Computed values

Crystal & Space group & Case & Theory & Remark & Computed band gap [eV] & experimental value \\
\hline
YLuC3N6 & R3 & - & DD-RSH-CAM & - & 6.2 & - \\
Al3As2InSb2 & R3m & -0.75% biaxial strain in the (0001) plane & r²SCAN & doubtful: the gap is so narrow that the bands may be crossed or inverted & 0.1 & - \\
Ge2SeTe & - & 2D sheet, +0.75% biaxial strain in its plane & vdW-DF-cx & - & 0.9 & - \\
Heusler AlCo2Ti & Fm-3m & +1% uniaxial strain along [001] & LDA+SOC & - & 0.0 & - \\
F4Ge & I-43m & - & DD-r²SCANH & - & 12.9 & - \\
LuMn2Sn2 & I4/mmm & -1.5% biaxial strain in the (100) plane & PBEsol+DMFT & not the ground state & 0.0 & - \\
RhNi7 & Fm-3m & -1.6% biaxial strain in the (001) plane & HSE06 & - & 0.0 & - \\
Ga4Se3S & P63mc & -2.4% uniaxial strain along [1-100] & LDA & - & 1.0 & - \\
ScGaAl2O6 & P-3m1 & -1.5% uniaxial strain along [0001] & r²SCAN & - & 4.2 & - \\
CsSb2TlZn2 & P-3m1 & - & LDA & doubtful: the gap is so narrow that the bands may be crossed or inverted & 0.1 & - \\
Mg2Pd9Sc & R-3m & at 8 GPa & PBEsol & - & 0.0 & - \\
CaSe2Te & P4mm & on the lattice of BaTeSe2 & BEEF-vdW & - & 0.0 & - \\
Br6Ca2Mn & R-3 & - & rev-vdW-DF2 & - & 2.1 & - \\
C28H15N5 & P-1 & at 1.5 GPa & HSE06+D3(BJ) & doubtful & 0.4 & - \\
SnTa & F-43m & - & HSE06 & - & 0.0 & - \\
Ga2SeTe & P3m1 & - & evGW0@r²SCAN & - & 1.6 & GaTe0.5Se0.5 (alloy, monoclinic, C2/m): band gap 1.8 eV (nanostructure, photoluminescence) \\
BaSr3S4 & P4/mmm & - & HSE06 & - & 3.2 & - \\
CoPt & P4/mmm & on the lattice of RuPt & PBEsol+SOC & - & 0.0 & unstrained CoPt (phase not stated): band gap 0 eV (metallic, no gap) \\
CaPbAl2O5 & Cm & - & HSE06 & - & 3.1 & - \\
BaCa3Ge4O12 & Pm & - & LMBJ & - & 3.0 & - \\
Cs2Mg2Zn6As3P3 & C2 & C2 order with 67% unlike pairs & PBEsol & - & 0.3 & - \\
LiGaCl4 & I-4 & - & GW (G₀W₀@r²SCAN) & - & 8.0 & - \\
Hf4Ni4BiSb3 & Amm2 & - & HSE06+D3(BJ) & - & 0.0 & - \\
MgSe2Zn & R3m & +2.4% biaxial strain in the (10-10) plane, other dimensions held & HSE06 & - & 2.4 & - \\
8H-SiC & P63mc & -0.8% biaxial strain in the (11-20) plane & HSE06 & - & 2.6 & unstrained SiC (8H, P63mc): band gap 2.86 eV (indirect, exciton gap) \\
Pt3AuSn8 & R-3 & - & mBEEF & - & 0.0 & - \\
Cl6Cs2GaTl & P4/mmm & - & r²SCAN & - & 0.0 & - \\
C15Bi2O15W3 & P-1 & at 1 GPa & DD-PBE0+SOC & - & 2.8 & - \\
C7H6N4Se & P-1 & - & PBE0 & - & 3.3 & - \\
trirutile Bi2MgO6 & - & - & HSE06 & - & 1.0 & band gap 1.8 eV (approximate, n-type conducting) \\
CCr2Ga MAX phase & P6_3/mmc & -3% biaxial strain in the (0001) plane & revTPSS & - & 0.0 & unstrained CCr2Ga (Cr2AlC type, P63/mmc): band gap 0 eV (a metal, no gap) \\
MnSi2V5 & P-4m2 & +0.75% uniaxial strain along [001] & mBEEF & - & 0.0 & - \\